When BaS3 (P-421m) is measured, the band gap is 2.6 eV (film, 295 K, optical transmission).
Task: estimate the PBEsol+D3(BJ) result for barium trisulfide [Aea2] (-2.4% strain applied along the [010] axis).
Answer: calculated band-gap energy 0.97 eV

Q: What does PET-MAD-S 1.6 (machine-learned potential) give for Y$_{5}$LuN$_{6}$ [C2/m] (remark: without LO-TO splitting)?
A: The highest phonon wavenumber at q = 0 (without LO–TO splitting) is 567 cm-1.

Q: What does DFT (LDA) give for InAlP$_{2}$ [P3m1] (-2.25% strain applied along the [0001] axis)?
A: The V/N is 22.0 Å³ per atom.

Task: estimate the r2SCAN+D3(BJ) result for MoBr6 [P-31m] (at 3 GPa) (remark: without LO-TO splitting).
Answer: highest phonon wavenumber at q = 0 (without LO–TO splitting) 247 cm-1

Q: What does DFT-PBEsol give for Sr6SnO8 [Fm-3m]?
A: The bulk elastic modulus is 91 GPa.

Task: estimate the DFT-PBEsol result for ScAlSi [I4/mmm].
Answer: basal-plane ρλ 14.43 10⁻¹⁶ Ω m², ρ × λ parallel to the c axis 14.48 10⁻¹⁶ Ω m², ν (Hill average) 0.269, isotropic aggregate V$_{P}$ 7.343 km s⁻¹, S-wave velocity of the polycrystalline material 4.126 km s⁻¹ and Debye characteristic temperature from elastic data 532.5 K

Task: estimate the MACE-MPA-0 (machine-learned potential) result for Sr2RuAlO6 [Fm-3m] (+1.5% biaxial strain in the (001) plane, other dimensions held) (remark: not the ground state).
Answer: lowest zone-centre optic mode frequency (negative when imaginary) -45.21 cm-1

Task: estimate the DFT-r2SCAN result for IrRu$_{3}$ [Cmmm].
Answer: calculated density 15.01 g/cm³, average nearest-neighbor distance 2.682 angstrom, unit cell dimension a 5.373 angstrom, unit-cell parameter b 7.605 angstrom, unit-cell edge length c 2.682 angstrom and mean distance d$_{avg}$ of the 12 nearest atoms from the Ru site 2.686 angstrom

Task: estimate the DFT-PBEsol result for Ba$_{2}$TaSnO$_{6}$ [P4/mmm] (4 GPa).
Answer: average DOS within approximately ±0.2 eV of the Fermi level 0.169 states/eV per atom

Task: estimate the r2SCAN+rVV10 result for Mg$_{2}$BrI$_{3}$ [Pm] (-1.5% strain applied along the [010] axis).
Answer: strain energy 1.200 meV/atom and uniaxial normal stress (compression negative) -0.760 GPa

Task: estimate the DFT-r2SCAN result for ScZnGa5 [P4/mmm].
Answer: V/N 17.6 Å³ per atom

Task: estimate the DFT-PBEsol result for NbPdSi [P6$_{3}$/mmc].
Answer: formation energy -0.55 eV/atom